Computed values

Compound  Space group  Theory  Remark  Highest zone-center phonon frequency [cm-1]  measured
orthorhombic Gd2Mo3O12  -  r2SCAN meta-GGA  without LO-TO splitting  992  -
CdZnTeSe  I212121  r2SCAN+rVV10  without LO-TO splitting  200  -
C5H8N2S  Cmcm  r2SCAN+rVV10  has imaginary modes; without LO-TO splitting  3246  -
AgMnAs2O7  C2  r2SCAN+U  without LO-TO splitting  876  -
KNaThF6  P-3  r2SCAN meta-GGA  without LO-TO splitting  480  -
C5H11MnNO6  Cc  r2SCAN+U+rVV10  without LO-TO splitting  3168  -
CaYCuSe3  Cmcm  r2SCAN meta-GGA  has imaginary modes; without LO-TO splitting  219  -
V4O7F5  P1  r2SCAN+U  without LO-TO splitting  1041  -
1T-TiS2  P-3m1  r2SCAN+rVV10  without LO-TO splitting  377  -
Mg5CoO6  C2/m  r2SCAN+U  without LO-TO splitting  578  -
CsGd2Ag3Se5  Cmcm  r2SCAN+rVV10  without LO-TO splitting  190  -
CuGa3P2Se2  P-4m2  r2SCAN meta-GGA  without LO-TO splitting  373  -
RhPS  P213  r2SCAN meta-GGA  without LO-TO splitting  468  -
NaSmTe2  R-3m  r2SCAN+rVV10  without LO-TO splitting  163  -
α-RbN3  I4/mcm  r2SCAN meta-GGA  without LO-TO splitting  2101  highest zone-centre phonon = 2008 cm⁻¹ (infrared)
CdZn2O3  Cc  r2SCAN meta-GGA  without LO-TO splitting  537  -
KSmHP3O10  P-1  r2SCAN meta-GGA  without LO-TO splitting  2798  -
BeB2C2  Pmmn  r2SCAN meta-GGA  without LO-TO splitting  1271  -
Tl2SiF6  Fm-3m  r2SCAN meta-GGA  without LO-TO splitting  713  highest zone-centre phonon = 690 cm⁻¹ (powder, ATR infrared spectroscopy)
orthorhombic AgSCN  Pnnm  r2SCAN meta-GGA  without LO-TO splitting  2177  AgSCN (C2/c): highest zone-centre phonon = 2150 cm⁻¹ (powder, Raman)
BiFeF6  R-3  r2SCAN+U  without LO-TO splitting  565  -
Ca(PF6)2  P-4m2  r2SCAN+rVV10  has imaginary modes; without LO-TO splitting  932  -
MnTi3V2(PO4)6  R3  r2SCAN+U  without LO-TO splitting  1252  -
LaScMoO6  P312  r2SCAN meta-GGA  without LO-TO splitting  769  -